Computed values

| Compound | Space group | System | Functional | Volume per atom [Å³ per atom] | experiment |
|---|---|---|---|---|---|
| BaCa<sub>2</sub>Mg intermetallic | P4/mmm | - | r2SCAN-L | 41.2 | - |
| Si<sub>3</sub>C<sub>2</sub>Ge | I-4m2 | - | PET-MAD-S 1.6 (machine-learned potential) | 13.1 | - |
| ZnAl2Se4 | I-42m | -1% biaxial strain in the (110) plane | DFT-r2SCAN | 23.6 | unstrained ZnAl2Se4 (I-4): volume 23.58 Å³/atom (diffraction) |
| Hg<sub>2</sub>BeSeTe<sub>2</sub> | Imm2 | at p = 3 GPa | DFT-HSE06 | 27.0 | - |